| crystal | space group | system | method | remark | average volume per atom [Å³/atom] | experiment |
|---|---|---|---|---|---|---|
| VFe₃ | I4/mmm, #139 | - | MACE-MPA-0 (machine-learned potential) | - | 11.6 | - |
| Ba₂ZnB₂O₆ | R3̄m, #166 | - | r2SCAN | - | 12.5 | Ba2ZnB2O6 (Pca21): volume 15.12 Å³/atom (diffraction) |
| Xe | P6₃/mmc, #194 | - | HSE06+D3 | - | 72.3 | - |
| CoSn | C2/m, #12 | - | PBEsol | - | 15.9 | - |
| FeC₆Ge₂N₆ | P3̄, #147 | pressure: 1 GPa | r²SCAN+rVV10 | doubtful: the cells may differ in a second way, such as a distortion that only some of them made, so their differences needn't come from the stated change | 14.3 | - |
| VWFe | P4/nmm, #129 | - | TM | doubtful | 13.5 | - |
| Cu2NiSn | P4/mmm | - | CHGNet 0.3.0 (machine-learned potential) | - | 13.8 | Cu2NiSn (Fm-3m): volume 13.26 Å³/atom (diffraction) |
| Bi4STe5 | Cm | - | rev-vdW-DF2 | - | 33.5 | - |
| IrPd₂Ge₄ | P1̄, #2 | - | PBEsol | doubtful: it relaxed to a cell whose proportions differ from the given one's by over 8% | 16.2 | - |
| Zn₂In₂GaGe | P1, #1 | -0.8% isotropic strain within the (001) plane | PET-MAD-S 1.6 (machine-learned potential) | doubtful | 19.9 | - |
| TaO₂ | P3̄m1, #164 | - | SCAN+rVV10 | - | 12.3 | TaO2 (I41/a): volume 11.31 Å³/atom (diffraction) |
| Co₅Al₄ | I4/mmm, #139 | -3% isotropic strain within the (001) plane | MACE-MPA-0 (machine-learned potential) | - | 11.8 | - |